First-principles data

kesterite copper zinc germanium sulfide by GW (G0W0 from r²SCAN) → calculated largest gap near E_F 1.365 eV, calculated E_LUMO − E_HOMO 1.365 eV [measured: band gap 2.07 eV (300 K, optical transmission)]